ordered Ta0.5Nb0.5C [No. 187]
functional: PET-MAD-S 1.6 (machine-learned potential)
cell volume per atom: 11.7 Å3/atom

6H-CSi
functional: non-SCC DFTB (tight binding)
cell volume per atom: 10.5 Å3/atom
measured: volume = 10.36 Å³/atom (6-layer polytype, diffraction)

S3W [No. 129]
functional: PBE
cell volume per atom: 33.0 Å3/atom

Hf3N6Nb2Si [No. 164]
functional: r2SCAN
cell volume per atom: 10.8 Å3/atom